DFT results

Within HSE06+D3(BJ), InN (-0.8% (0001) biaxial strain) is found to have a calculated E<sub>gap</sub> of 0.7 eV. Experiment gives unstrained InN (P63mc) a band gap of 0.7 eV (300 K, direct).
Within PBEsol, ZnKP in P6<sub>3</sub>/mmc, hexagonal is found to have a stiffness matrix element C33 of 52.37 GPa, a stiffness matrix element C44 of 17.88 GPa, a Poisson's ratio (Hill) of 0.214, a polycrystalline longitudinal sound velocity of 5.048 km s⁻¹, an isotropic aggregate V<sub>S</sub> of 3.045 km s⁻¹ and a θ<sub>D</sub>^el of 348.8 K.
rocksalt ZrC in Fm-3m, cubic (uniaxial strain ε = -1.5% along [110]) was studied in MACE-MPA-0 (machine-learned potential), where its strain-induced change in total energy equals 4.475 meV/atom and its uniaxial normal stress (compression negative) equals -7.286 GPa.
Within MACE-MPA-0 (machine-learned potential), VZr2N3 in I4/mmm (remark: not the ground state; without LO-TO splitting) is found to have a top zone-centre optical mode of 573 cm-1.
Sr in Fm-3m, cubic was studied in PBEsol, where its volume per atom equals 52 Å^3/atom. When Sr (Fm-3m) is measured, the volume is 56.32 Å³/atom (diffraction).
Zn<sub>2</sub>HgSSe<sub>2</sub> in I-4m2, tetragonal was studied in PET-OMat-S (machine-learned potential), where its lowest Γ-point phonon frequency excluding acoustic modes (imaginary reported as negative) equals 32.79 cm-1, its average κ<sub>L</sub> at 300 K equals 1.686 W/m·K, its basal-plane (⊥ c) lattice thermal conductivity at T = 300 K equals 2.025 W/m·K and its κ<sub>l</sub>,avg (300 K, no isotope scattering) equals 1.708 W/m·K.
CdO in Fm-3m, cubic was studied in PBE+D3, where its electronic density of states near the Fermi level (within about 0.2 eV) equals 0.040 states/eV per atom.
half-Heusler PbAuY was studied in PBEsol (remark: without LO-TO splitting), where its top zone-centre optical mode equals 150 cm-1.
B3 BeS (uniaxial strain ε = +1.5% along [111]) was studied in PBEsol (remark: without LO-TO splitting), where its top zone-centre optical mode equals 575 cm-1.
TaHfC in R3m, rhombohedral was studied in PET-OMAD-S (machine-learned potential), where its stiffness matrix element C44 equals 16.35 GPa, its Poisson's ratio (Hill) equals 0.394, its polycrystalline longitudinal sound velocity equals 3.963 km s⁻¹, its isotropic aggregate V<sub>S</sub> equals 1.656 km s⁻¹ and its θ<sub>D</sub>^el equals 227.2 K.
hexagonal close-packed Lu was studied in PBEsol, where its electronic density of states near the Fermi level (within about 0.2 eV) equals 1.638 states/eV per atom, its Fermi-surface average of v<sub>F</sub> equals 3.048 10⁵ m/s, its G<sub>H</sub> equals 35.40 GPa, its VRH Young's modulus equals 86.01 GPa, its stiffness matrix element C11 equals 99.34 GPa and its stiffness matrix element C12 equals 30.08 GPa. In the lab, it shows a shear modulus of 27.2 GPa (single crystal, Hill average of measured single-crystal constants), a Young's modulus of 68.6 GPa, a C11 of 88.06 GPa (hcp, single crystal, 198 K) and a C12 of 32 GPa (single crystal, ultrasonic).
Within PBEsol, Al<sub>5</sub>Mo<sub>3</sub> in P4/mmm, tetragonal is found to have an electronic density of states near the Fermi level (within about 0.2 eV) of 0.687 states/eV per atom.
B2 IrAl in Pm-3m (at 8 GPa) was studied in PET-MAD-S 1.6 (machine-learned potential), where its volume per atom equals 13 Å^3/atom.
B1 NaBr was studied in PBE, where its Poisson's ratio (Hill) equals 0.257, its polycrystalline longitudinal sound velocity equals 3.334 km s⁻¹, its isotropic aggregate V<sub>S</sub> equals 1.907 km s⁻¹ and its θ<sub>D</sub>^el equals 209.0 K. When it is measured, the Poisson's ratio is 0.26, the longitudinal speed of sound is 3.33 km/s (NaCl structure, polycrystal, derived from elastic constants and density, VRH average), the transverse speed of sound is 1.885 km/s (298 K) and the Debye temperature is 225 K (cubic, single crystal).
Within MACE-MPA-0+D3(BJ) (machine-learned potential), LiO<sub>3</sub>Br in R3m, rhombohedral (remark: without LO-TO splitting) is found to have a top zone-centre optical mode of 717 cm-1.
Within mBJ, rocksalt LiI (-1.5% (001) biaxial strain) is found to have an electron effective mass m* of 0.56 m0.
ordered Mg<sub>0.75</sub>Zn<sub>0.25</sub>O in Pm-3m, cubic (-3% biaxial strain parallel to (001), zero out-of-plane strain) was studied in rigid-ion Morse (force field), where its strain-induced change in total energy equals 24.74 meV/atom and its mean biaxial stress (tension positive) equals -15.47 GPa.
GaAlP2 in P3m1 was studied in PBEsol on HSE06 bands + SOC, where its μ<sub>h</sub> (⊥ c, 300 K) equals 189.8 cm2/V·s, its out-of-plane (c-axis) hole mobility at 300 K equals 115.4 cm2/V·s, its μ<sub>h</sub> along the stress axis at 300 K equals 115.4 cm2/V·s and its μ<sub>p</sub> (⊥ stress, avg., 300 K) equals 189.8 cm2/V·s.
AlBPSb in P3m1, trigonal (uniaxial strain ε = +2.4% along [0001]) was studied in PBEsol, where its isotropic aggregate V<sub>S</sub> equals 3.803 km s⁻¹ and its θ<sub>D</sub>^el equals 464.3 K.
cubic BAs in F-43m was studied in WC, where its hole effective mass (harmonic mean over directions) equals 0.232 m0.
Within LDA, antiperovskite MgCNi<sub>3</sub> is found to have an electronic density of states near the Fermi level (within about 0.2 eV) of 0.859 states/eV per atom.
Within PBE0@PBE, Ga2S3 in R-3c is found to have a calculated E<sub>gap</sub> of 2.2 eV. In the lab, Ga2S3 (Cc) shows a band gap of 3.4 eV.
rock-salt SrO in Fm-3m (+1.5% biaxial strain in the (001) plane) was studied in GLLB-SC, where its electron effective mass m* equals 0.58 m0. In experiments on unstrained SrO (Fm-3m), the electron mass is 0.77 m_e (polaron, Hall mobility).
α-GeTe in R3m, rhombohedral was studied in PBEsol, where its volume per atom equals 26 Å^3/atom. Experiment gives GeTe (Fm-3m) a volume of 27.27 Å³/atom (diffraction).